Computed values

TiWCo6 in P-6m2, hexagonal | SevenNet-l3i5 (machine-learned potential) | bulk modulus 231 GPa
fluorite-type barium dichloride | revPBE+D3 | bulk modulus 28 GPa [experiment: BaCl2 (Pnma): bulk modulus 47.2 GPa]
LaIn3 in Pm-3m, cubic | PBE+D3(BJ) | volume 26.4 Å³/atom
fluorite CdF2 in Fm-3m, +1.6% biaxial strain in the (001) plane, other dimensions held | MS2 | calculated band gap 3.20 eV [experiment: unstrained CdF2 (cubic fluorite, Fm-3m): band gap 8.0 eV]
carborundum in P3m1, trigonal, -0.75% (0001) biaxial strain | GGA-PBE | volume 10.8 Å³/atom [experiment: unstrained SiC (24-layer polytype, R3m): volume 10.37 Å³/atom (diffraction)]
SrGe4 in I4/mmm, tetragonal | GGA-PBEsol | volume 22.2 Å³/atom
Zr2N2S in P-3m1, -1.5% biaxial strain in the (0001) plane | r²SCAN | volume 14.3 Å³/atom [experiment: unstrained Zr2N2S (P-3m1): volume 14.43 Å³/atom (diffraction)]
rock-salt rubidium fluoride in Fm-3m, cubic | GGA-PBEsol | bulk modulus 29 GPa [experiment: bulk modulus 27.3 GPa (cubic, single crystal, 295 K, from single-crystal elastic constants)]
ilmenite-type magnesium metagermanate, 8 GPa | LDA | volume 9.1 Å³/atom [experiment: MgGeO3 (R-3) at ambient pressure: volume 9.67 Å³/atom (diffraction)]
Ti2MoCN2 in P3m1, trigonal | PET-OMat-S (machine-learned potential) | elastic constant C44 132.7 GPa | Poisson's ratio (Hill average) 0.291 | longitudinal speed of sound in a polycrystal 8.284 km/s | transverse speed of sound in a polycrystal 4.498 km/s | elastic Debye temperature 694.5 K
Sr2ZnN2 in I4/mmm, tetragonal, fixed Ca2ZnN2 cell | TPSS (remark: doubtful) | electron effective mass 1.13 m_e
rock-salt lanthanum monosulphide in Fm-3m, cubic | PET-OMAD-S (machine-learned potential) | shear modulus (Hill average) 29.41 GPa | Young's modulus (Hill average) 80.47 GPa | elastic constant C11 200.2 GPa | elastic constant C12 52.56 GPa | elastic constant C44 14.08 GPa | Poisson's ratio (Hill average) 0.368
Ti2RuAl in P3m1 | PBE+rVV10L | density of states within about 0.2 eV of the Fermi level 0.856 states/eV per atom | mean Fermi velocity 2.566 10⁵ m/s
TaMo2N3 in P-62m | GGA-PBEsol | resistivity times mean free path, ρλ (in the basal plane) 8.514 10⁻¹⁶ Ω m² | resistivity times mean free path, ρλ (along c) 7.527 10⁻¹⁶ Ω m² | Poisson's ratio (Hill average) 0.277 | longitudinal speed of sound in a polycrystal 7.456 km/s | transverse speed of sound in a polycrystal 4.140 km/s | elastic Debye temperature 634.0 K
aluminium | GGA-PBEsol | highest zone-centre vibration of the computed cell 324.1 cm⁻¹
BAlP2 in P3m1, trigonal | PBE0@PBE | calculated band gap 1.73 eV